Calculated properties

crystal & symmetry & case & functional & remark & result & experiment \\
\hline
KNaPtAs$_2$ & Cmcm & - & r²SCAN & - & ρ$_{calc}$ 5.49 g/cm3; cohesive energy per atom 3.28 eV/atom & - \\
Sc$_3$PtAu$_3$Al$_2$ & Amm2 & without spin polarization & r²SCAN & - & ρ$_{calc}$ 9.83 g/cm3; cohesive energy per atom 4.85 eV/atom; total DOS at the Fermi energy 0.67 per eV per atom & - \\
HgTaNbO$_6$ & Pc & - & HSE & - & atomic volume 12.9 Å³/atom & - \\
Li$_2$BaPb$_3$ & P6/mmm & - & r²SCAN & - & atomic volume 28.5 Å³/atom & - \\
Sc$_3$BTe & Pm-3m & - & GGA-PBE & - & total magnetic moment per atom 0.00 μ_B/atom & - \\
Ag$_3$NiF$_6$ & P-1 & - & r²SCAN+U & - & heat of formation -1.56 eV/atom & - \\
Ru2VSi & Fm-3m & - & GGA-PBE & - & total magnetic moment per atom 0.00 μ_B/atom & - \\
Lu$_6$CoI$_{12}$ & R-3 & - & r²SCAN+U+rVV10 & - & ρ$_{calc}$ 6.48 g/cm3; E$_{hull}$ (compound itself excluded from the hull) 54 meV per atom & - \\
CaHgPb & P6$_3$mc & - & r²SCAN & - & heat of formation -0.52 eV/atom & - \\
BaLa$_2$O$_4$ & Cc & - & r²SCAN+U, at the ground state's structure & - & estimated depth of the Eu²⁺ 5d level below the conduction band minimum 0.33 eV & - \\
Na$_2$ZnSe$_2$ & Ibam & - & r²SCAN & - & atomic volume 23.6 Å³/atom & - \\
Bi$_5$As$_3$Te$_3$ & R3m & - & r²SCAN+rVV10 & - & total magnetic moment per atom 0.00 μ_B/atom & - \\
Ti$_3$ZnC & Pm-3m & - & r²SCAN & - & heat of formation -0.56 eV/atom & - \\
orthorhombic sodium perchlorate & - & - & optB86b-vdW & - & atomic volume 13.4 Å³/atom & volume 13.58 Å³/atom (diffraction) \\
Na$_5$Ti$_3$O$_8$ & R-3m & - & r²SCAN+rVV10 & - & heat of formation -2.68 eV/atom & - \\
CaU$_3$O$_{10}$ & P-1 & - & r²SCAN & - & ρ$_{calc}$ 6.85 g/cm3; cohesive energy per atom 6.66 eV/atom & - \\
Y$_2$ScIn$_3$ & P4/mmm & - & GGA-PBE & - & total magnetic moment per atom 0.00 μ_B/atom & - \\
potassium tetrafluoroiodate & I4/mcm & - & PBE0 & - & total magnetic moment per atom 0.00 μ_B/atom & - \\
PtAlSi & F-43m & - & r²SCAN & - & calculated bandgap energy 0.00 eV & - \\
manganese selenide & P-43n & - & r²SCAN & - & total magnetic moment per atom 0.00 μ_B/atom & - \\
TaNF & C2/m & - & r²SCAN & - & atomic volume 14.0 Å³/atom & - \\
KFe(CN$_2$)$_2$ & I-42d & - & r²SCAN & - & total magnetic moment per atom 0.00 μ_B/atom & - \\
beta-bismuth niobate & - & - & DD-r²SCANH with spin-orbit coupling & - & calculated bandgap energy 4.14 eV & band gap 3.36 eV (powder, diffuse reflectance) \\
CaVN$_2$ & P4/nmm & - & r²SCAN & - & heat of formation -1.30 eV/atom & - \\
wurtzite cadmium sulfide & P6$_3$mc & - & a fit to the RPA's screening (on r²SCAN's bands) & - & screening parameter 1.23 Å⁻¹ & - \\
Cs$_2$CuHgO$_3$ & Imma & - & r²SCAN & - & total magnetic moment per atom 0.01 μ_B/atom & - \\
Na2Bi2Sc3F17 & P-1 & no spin & r²SCAN+rVV10 & - & atomic volume 14.7 Å³/atom & - \\
Ti$_2$PoO$_6$ & P-31m & - & HSE & - & calculated min. direct gap 2.78 eV & - \\
Cu$_3$O$_2$(ClO$_4$)$_2$ & R-3m & - & r²SCAN+rVV10 & the magnetic order is undecided & largest local moment 0.64 μB; saturation magnetic polarisation J$_s$ 0.18 T; energy by which FM order is favored over the best competing order 0.0 meV per magnetic atom & - \\
CaYRh$_2$ & P4/mmm & - & the RPA on formation and cohesion (on PBEsol's orbitals) & - & cohesive energy E$_{coh}$ from ACFDT-RPA 4.65 eV/atom; ACFDT-RPA formation energy -0.56 eV/atom & - \\
CsRuTeO$_6$ & Imma & - & r²SCAN+rVV10 & - & heat of formation -1.38 eV/atom & - \\
Hf2BTe & P63/mmc & - & GGA-PBE & - & shear modulus G 86 GPa; elastic modulus 209 GPa & - \\